First-principles data

(112)-oriented Pd$_{3}$Cu$_{3}$Ga$_{2}$ surface (Pmmm) / RPA, on RPBE's structures / E$_{ads}$(H) from the RPA -0.41 eV
Zn$_{2}$TeSe (R3m) / G₀W₀@r2SCAN (with r2SCAN's spin-orbit coupling added) / computed direct QP gap (G₀W₀+SOC) 1.65 eV / computed direct QP gap minus fundamental QP gap (G_0W_0, SOC included) 0.00 eV
FeB-type HfSi (Pnma), dilute Pt solute / r²SCAN / ΔH$_{sol}$(Pt on Si site) -1.21 eV / Si-site substitutional solution enthalpy of Pt at solute saturation 0.56 eV / ΔV per Pt-for-Si substitution 7.3 Å³ / solute–vacancy binding energy of Pt substituting for Si -0.40 eV
La$_{3}$CoO$_{7}$ (Cmcm) / r2SCANh / computed smallest direct gap 0.73 eV / density ρ 6.44 g/cm³ / E$_{hull}$ (compound itself excluded from the hull) 127 meV per atom
LaPdGe2 (Cmcm), neutral Pd vacancy, Pd-rich / r²SCAN / ΔE$_{f}$ 1.81 eV
scheelite-type YVO$_{4}$ / r2SCANh / mean atomic volume 11.7 Å^3/atom; vs observed: YVO4 (I41/amd): volume 13.28 Å³/atom (diffraction)
Ta$_{4}$MoS$_{10}$ (Cmcm) / r2SCAN+rVV10 / mean atomic volume 19.2 Å^3/atom
wurtzite InAs (P63mc), (10-10) surface / HSE06, as a correction to r2SCAN+rVV10 / ionization energy I from DFT-HSE06 5.17 eV / electron affinity χ of the lowest-energy surface calculated with HSE06 4.52 eV; vs observed: InAs (F-43m): ionisation energy 5.31 eV (photothreshold), electron affinity 4.9 eV
RbLaW$_{2}$O$_{8}$ (C2/m), neutral vacant W site ($\mathrm{Va_{W}}$), W-rich / r²SCAN / ΔE$_{f}$ 13.15 eV
ScAl$_{3}$N$_{4}$ (Cm), Cu interstitial ($\mathrm{Cu_{i}}$) / r²SCAN (remark: with the framework broken) / E$_{bind}$ (single Cu interstitial) -5.16 eV
LaSnBi (Cmcm) / r2SCAN+rVV10 / mean atomic volume 30.2 Å^3/atom
SnSiSe$_{2}$ (Pmc2$_{1}$) / HSE06 / computed VBM–CBM gap 0.73 eV
KAg$_{2}$TaSe$_{4}$ (Ama2) / r2SCAN+rVV10 / density ρ 5.35 g/cm³ / E$_{hull}$ (compound itself excluded from the hull) 18 meV per atom / atomization energy per atom 4.03 eV per atom
HoCoGa3Ge (I4/mmm) / r2SCAN+rVV10 / mean atomic volume 16.4 Å^3/atom
BaFe$_{2}$As$_{2}$ (I4/mmm) / r²SCAN / computed VBM–CBM gap 0.00 eV; vs observed: BaFe2As2 (phase not stated): band gap 0 eV (a metal, no gap)
(001)-oriented NbPt$_{3}$ surface (Pmmn) / PBEsol / work function 5.33 eV
NiCd2In (P63/mmc) / r2SCAN+rVV10 / computed VBM–CBM gap 0.00 eV
perovskite LaO$_3$Pd / r²SCAN / formation energy -2.15 eV per atom
(110)-oriented Nb$_{5}$V$_{2}$ surface (I4/mmm) / r²SCAN / r²SCAN ΔE$_{ads}$(O) -2.64 eV
Nb6PdGa (Pm-3) / r²SCAN / G 72 GPa / E 191 GPa
(103)-oriented LaTiN$_{2}$ surface (Pmmn) / r²SCAN / surface energy γ 1.35 J/m2
arsenopyrite-type RhP$_{2}$ (P2$_{1}$/c) / r²SCAN / density ρ 6.04 g/cm³ / E$_{hull}$ (compound itself excluded from the hull) -38 meV per atom / atomization energy per atom 4.81 eV per atom; vs observed: density 6.12 g/cm³ (arsenopyrite, 298 K)
(213)-oriented Rh$_{2}$HfGa surface (I4/mmm) / r²SCAN / work function 4.30 eV
Ti$_{4}$TaAl$_{3}$ (I4/mcm), elements: metals / r²SCAN / minimum swap energy ΔE$_{swap}$ over pairs of unlike atoms 0.10 eV
Co$_{14}$Al (P4$_{2}$/mnm) / r²SCAN / mean atomic volume 11.0 Å^3/atom
SrZnO$_{2}$ (Pnma), Ag interstitial ($\mathrm{Ag_{i}}$) / r²SCAN / E$_{bind}$ (single Ag interstitial) -4.65 eV / volume change on inserting one Ag atom 35.4 Å³ / change in total magnetic moment of the cell on adding one Ag atom 0.00 Bohr magnetons
Al4SiC4 (P63mc) / r²SCAN / formation energy -0.19 eV per atom
Th$_{2}$Ir$_{2}$Si (C2/c) / r²SCAN / formation energy -0.96 eV per atom
Sm$_{3}$Cu$_{4}$Sn$_{4}$ (Immm) / r²SCAN / formation energy -0.59 eV per atom
cubic PbHfO3 (Pm-3m), (310) surface / r²SCAN (remark: perhaps lowered by a distortion) / surface energy γ 1.02 J/m2
FeRh$_{2}$Te$_{4}$ (C2/m) / r2SCAN+rVV10 / layer exfoliation energy 26.5 meV/Å^2
Nb4WSe10 (R3m) / r2SCAN+rVV10 (remark: the magnetic order is undecided) / largest local moment 0.53 Bohr magnetons / magnetization 0.12 T / magnitude of the spin polarisation P at the Fermi energy 67 % / FM stabilisation energy against the most favourable competing order 0.0 meV per magnetic atom